[GGA-PBE] rhombohedral MgS₃SeZn₃ (R3m), (112̄0) surface, thickness t = 3.9 Å: computed minimum direct band gap = 2.983 eV
[HSE06@PBE] monoclinic HfO₄Zr (P2₁), (100) surface, thickness t = 5.0 Å: computed minimum direct band gap = 5.219 eV
[HSE06@PBE] thenardite (Na2SO4) (Fddd), (001) surface, 15.6 Å film: computed minimum direct band gap = 6.495 eV
[HSE06@PBE] orthorhombic HInO₂ (Pmn2₁), (100) surface, thickness t = 16.7 Å: computed minimum direct band gap = 3.128 eV [experiment: HInO2 (Pmn21): optical gap = 3.7 eV (at an unstated temperature, by diffuse reflectance, on a powder)]